Simulation summary

Formula, Symmetry, Case, Functional, Remark, Result, measured
orthorhombic Zn4CdSe3Te2, Imm2, -, MVS, doubtful, reciprocal of the direction-averaged inverse hole effective mass 0.379 mₑ, -
orthorhombic ZnPd2CaSr, Imm2, -, MS-PBEl, -, enthalpy of formation -0.6 eV/atom, -
cubic GaMn2Ti, Fm-3m, with the lattice vectors of WMn2Ga, PBEsol, -, DOS within ~0.2 eV of E_F 0.555 states/eV per atom; average band velocity magnitude at E_F 1.972 10⁵ m/s; spin polarisation near the Fermi level -84.75 %; maximum spin magnetic moment on a single atom 1.747 μ_B, -
cubic Zn4TiHf3, Im-3m, -, HSE06, -, DOS within ~0.4 eV of E_F 0.336 states/eV per atom; maximum zone-centre phonon frequency ω_max of the modelled cell 249.1 cm^-1, -
monoclinic SiO2, P2_1/c, "(100) biaxial strain, ε = -1.5%", PBEsol, without LO-TO splitting, top zone-centre optical mode 1196 cm^-1, "unstrained SiO2 (rutile (stishovite), P42/mnm): highest zone-centre phonon = 967 cm⁻¹ (Raman scattering)"
cubic Zn3BeS4, P-43m, -, PBEsol, -, mean clamped-ion dielectric constant 5.888; average lattice thermal conductivity at 300 K 19.37 W/(m K); isotropic average of the lattice thermal conductivity tensor at 300 K in the absence of isotopic disorder 20.87 W/(m K); orientationally averaged refractive index in the long-wavelength limit 2.426; signed birefringence (n_ε − n_ω) 0.000, -
tetragonal WTaTi2N2, P4mm, -, r2SCAN, -, cell parameter a 3.055 Å; c 7.887 Å; mass density 11.02 g/cm^3; average nearest-neighbor distance 2.168 Å, -
tetragonal CrWHf4, P4/mmm, -, LAK, -, magnetization M 0.3 μ_B/atom, -